Calculated properties

When In2Sc4YN7 (space group R3m, #160) (biaxially strained by -3% in the (11-20) plane) is calculated with DFT (PBEsol) (remark: doubtful), the average electron effective mass is 0.45 m0.
We ran WC on a 2D sheet of tin disulfide (SnS2) (+1.6% uniaxial strain along the shortest lattice vector, other dimensions fixed) and found that its valence band maximum below the vacuum level is 6.79 eV.
When Ru3MoTi2Si3 (space group Amm2, #38) is calculated with r2SCAN meta-GGA, the average volume per atom is 14.1 Å3/atom.
We ran SevenNet-0 (machine-learned potential) on Mo3Hf3C2N4 (space group P-3m1, #164) and found that its Hill shear modulus is 86.30 GPa, its E_VRH is 232.0 GPa, its elastic tensor component C11 is 321.1 GPa, its elastic tensor component C12 is 159.2 GPa, its elastic tensor component C13 is 203.8 GPa and its elastic tensor component C33 is 555.1 GPa.
We ran DFT (PBEsol) on monoclinic hafnium oxide (space group P2_1/c, #14) (biaxially strained by +1% in the (001) plane) and found that its average electron effective mass is 1.47 m0.
We ran DFT-LDA on alpha-manganese telluride (space group P6_3/mmc, #194) and found that its average Fermi velocity is 2.989 10⁵ m/s and its largest atomic spin magnetic moment is 3.765 μB. Experimentally, MnTe (P63/mmc) has an ordered moment of 4.8 μB (hexagonal NiAs type, for Mn, neutron diffraction).
When AlScLa2O6 (space group P-6m2, #187) is calculated with DFT (PBEsol), the harmonic average of the effective mass of holes over crystal directions is 2.101 m0.
When In2PAs (space group R3m) is calculated with PBE+D3, the relative energy vs. the Cm polymorph is 2.42 meV per atom.
We ran DFT (PBEsol) on zirconium digermanide (ZrGe2) (space group Cmcm, #63) (uniaxial ε_[100] = +3.6%, ε⊥ = 0) and found that its average nearest-neighbor distance is 2.711 Å, its smallest first-neighbour distance of zirconium is 2.797 Å and its first-shell Zr bond distance (max.) is 3.141 Å.
We ran MACE-MPA-0 (machine-learned potential) on Sb2PCl (space group P3m1) (remark: doubtful: it includes the strain energy of another functional's geometry) and found that its E_form is -0.10 eV/atom.
When a sheet of W2SSe3 (+3% uniaxial strain in its plane, at right angles to a shortest lattice vector, other dimensions held) is calculated with r2SCAN meta-GGA, the energy relative to the unstrained structure is 10.81 meV per atom and the σ2D (uniaxial, tensile positive) is 3.666 N/m.
When γ-Ge3N4 (space group Fd-3m) is calculated with PET-OMAD-S (machine-learned potential), the E_form is -0.15 eV/atom. Experimentally, Ge3N4 (phase not stated) has a formation enthalpy of -65.3 kJ/mol (298 K).
When Al3Co (space group Pm-3m, #221) (uniaxial ε_[111] = +2.4%, ε⊥ = 0) is calculated with DFT (PBEsol), the electronic density of states near the Fermi level (within about 0.2 eV) is 0.391 states/eV per atom, the average Fermi velocity is 5.368 10⁵ m/s, the energy relative to the unstrained structure is 4.834 meV per atom and the σ_uniaxial (tensile > 0) is 4.701 GPa.
When ordered Sn0.5Ge0.5S2 (space group P-3m1, #164) (lattice fixed to that of SnGeSe4) is calculated with HSEsol, the calculated minimum direct band gap is 1.125 eV.
When Ni3CoSi8 (space group C2/m, #12) (biaxially strained by -2% in the (100) plane) is calculated with CHGNet 0.3.0 (machine-learned potential), the energy relative to the unstrained structure is 2.607 meV per atom and the average in-plane normal stress (+ tensile, − compressive) is -1.755 GPa.
We ran GFN1-xTB (tight binding) on C5Si7 (space group P3m1, #156) (at a pressure of 4.5 GPa) and found that its average volume per atom is 12.5 Å3/atom.
When TaLi2SbO6 (space group R3, #146) is calculated with MACE-MPA-0 (machine-learned potential), the Hill shear modulus is 92.89 GPa, the E_VRH is 222.7 GPa, the elastic tensor component C11 is 227.4 GPa, the elastic tensor component C12 is 39.40 GPa, the elastic tensor component C13 is 83.07 GPa and the elastic tensor component C33 is 253.6 GPa.
We ran DFT (PBE) on ZnSiSb2 (space group I-42d, #122) and found that its harmonic average of the effective mass of holes over crystal directions is 0.055 m0.
When Sn2NiLiO6 (space group C2/c, #15) is calculated with PBE+U, the net spin moment is 0.10 μB/atom.
We ran PET-OMat-S (machine-learned potential) on Pb7S4Se3 (space group R-3m, #166) and found that its bulk modulus K is 48 GPa.
We ran PW91 on rock-salt lead telluride (space group Fm-3m, #225) (+1% strain applied along the [001] axis) and found that its energy relative to the unstrained structure is 1.041 meV per atom and its σ_uniaxial (tensile > 0) is 0.998 GPa.
When HfSiC2 (space group P6_3mc, #186) is calculated with PET-OMat-S (machine-learned potential), the wavenumber of the lowest-lying optical phonon at the Brillouin zone centre (negative if imaginary) is 41.65 cm-1.
When cubic barium zirconate (space group Pm-3m, #221) (at a pressure of 1.5 GPa) is calculated with DFT-LDA, the average volume per atom is 14.2 Å3/atom. When BaZrO3 (Pm-3m) at ambient pressure is measured, the volume is 14.73 Å³/atom (diffraction).
We ran LAK on Ga2CaSb2 (space group R-3m, #166) and found that its electronic density of states near the Fermi level (within about 0.2 eV) is 0.043 states/eV per atom.